Simulation summary

Q: What does r2SCAN+U give for potassium monoferrite (P2₁2₁2₁)?
A: The ρ is 3.38 g/cm³.

Q: What does DFT-LDA give for Ba₂Hg₂O₃I₂ (P-1)?
A: The calculated band-gap energy is 2.0 eV.

Task: estimate the r2SCAN+rVV10 result for V₂TeSeI₂ (Imm2).
Answer: ρ 5.71 g/cm³, ΔE vs. competing phases 60 meV atom⁻¹ and cohesive energy of the solid 3.73 eV per atom

Task: estimate the r2SCAN+U result for Mn2Fe6O11 (P1).
Answer: mean atomic volume 11 Å³ per atom

Q: What does DFT (PBEsol) give for Li2WO4-IV (C2/c)?
A: The ρ is 6.19 g/cm³.

Q: What does r2SCAN+U give for CaMn3O6 (R3)?
A: The ρ is 4.61 g/cm³ and the ΔE vs. competing phases is 51 meV atom⁻¹.

Task: estimate the r2SCAN+rVV10 result for silver tetrathioarsenate (Pmn2₁).
Answer: net spin moment 0.0 Bohr magnetons per atom

Task: estimate the r2SCAN meta-GGA result for ZrCo₂Be₂ (I4/mmm).
Answer: ρ 6.45 g/cm³, cohesive energy of the solid 4.76 eV per atom and total density of states (TDOS) at EF 0.231 per eV per atom

Q: What does r2SCAN meta-GGA give for Ra2Fe2O5 (I4/mmm)?
A: The E_form is -2.2 eV per atom.

Task: estimate the r2SCAN meta-GGA result for strontium nickelate (Pnma).
Answer: E_form -2.0 eV per atom

Task: estimate the optB86b-vdW result for potassium yttrium tetrafluoride (I4₁/amd).
Answer: ρ 3.76 g/cm³
In the lab, KYF4 (phase not stated) shows a density of 3.6 g/cm³.

Task: estimate the r2SCAN+rVV10 fit to orders, Monte Carlo result for spinel cadmium thiochromite (Fd-3m) (transition: Curie).
Answer: Curie temperature TC by total-energy mapping 123 K
When it is measured, the Curie temperature is 84.5 K (spinel, single crystal).

Q: What does PBEsol+DMFT at 600 K, paramagnetic give for KCrO2 (P63/mmc)?
A: The maximum DMFT instantaneous local moment √⟨m_z²⟩ is 3.08 μ_B, the largest persistent on-site moment along one axis in the paramagnetic DMFT solution is 2.9 μ_B and the Eg (DMFT, paramagnetic) is 2.8 eV.

Q: What does r2SCAN+U give for VSiF₆ (R-3)?
A: The ρ is 3.48 g/cm³.

Task: estimate the r2SCAN meta-GGA result for K₂NaGaH₆ (Fm-3m).
Answer: ρ 2.25 g/cm³, ΔE vs. competing phases 50 meV atom⁻¹ and cohesive energy of the solid 2.18 eV per atom

Q: What does HSEsol give for LuGeCl7 (R-3)?
A: The mean atomic volume is 34 Å³ per atom.

Q: What does r2SCAN+rVV10 give for LaOBr (R-3m)?
A: The E_form is -3.2 eV per atom.

Q: What does DFT (PBE) give for Hf₅Ni₈Ga₃ (Pm-3m)?
A: The shear elastic modulus is 29.2 GPa and the modulus of elasticity in tension is 82 GPa.

Q: What does DFT (PBE) give for Na₈LiTe (P4/nmm) (spin-paired calculation)?
A: The ρ is 1.54 g/cm³, the cohesive energy of the solid is 1.55 eV per atom and the total density of states (TDOS) at EF is 0.35 per eV per atom.

Q: What does DFT (PBE) give for ZrTaBN (Cmcm)?
A: The ρ is 10.44 g/cm³, the ΔE vs. competing phases is 69 meV atom⁻¹, the cohesive energy of the solid is 7.67 eV per atom and the total density of states (TDOS) at EF is 0.35 per eV per atom.

Q: What does r2SCAN meta-GGA give for Ag₃Sb (I-43m)?
A: The mean atomic volume is 20 Å³ per atom.
Experiment gives Ag3Sb (Pmm2) a volume of 18.93 Å³/atom (diffraction).

Task: estimate the r2SCAN meta-GGA result for ScNi2Al (P63/mmc).
Answer: net spin moment 0.0 Bohr magnetons per atom

Q: What does r2SCAN+rVV10 give for rubidium nickel tribromide (Pm-3m)?
A: The net spin moment is 0.0 Bohr magnetons per atom.

Task: estimate the r2SCAN meta-GGA result for dititanium trisulfide (Cmc2₁).
Answer: E_form -1.6 eV per atom

Q: What does DFT (PBE) give for Y₂CoAg (Fm-3m)?
A: The net spin moment is 0.1 Bohr magnetons per atom.

Task: estimate the an optimally tuned hybrid result for ferruccite (sodium borofluoride).
Answer: calculated band-gap energy 14.9 eV

Q: What does r2SCAN meta-GGA give for Sc₉Ni₂Sb₉ (P-1) (spin-paired calculation)?
A: The mean atomic volume is 24 Å³ per atom.

Task: estimate the r2SCAN+U+rVV10 result for CdMnCl₄ (Fdd2).
Answer: calculated direct band gap 3.44 eV

Task: estimate the r2SCAN+D4 result for 2H-tungsten(IV) selenide (P6₃/mmc).
Answer: ρ 9.09 g/cm³ and ΔE vs. competing phases -617 meV atom⁻¹
Measurements on WSe2 (P63/mmc) find a density of 9.4 g/cm³ (2H).

Task: estimate the DFT (PBE) result for MgH₂P₂O₅ (P-4).
Answer: E_form -1.8 eV per atom

Q: What does r2SCAN meta-GGA give for K3Cu3NiF12 (R-3m)?
A: The E_form is -2.3 eV per atom.

Task: estimate the r2SCAN+U+rVV10 result for Fe₃O₂Br₅ (Cmcm).
Answer: ρ 3.62 g/cm³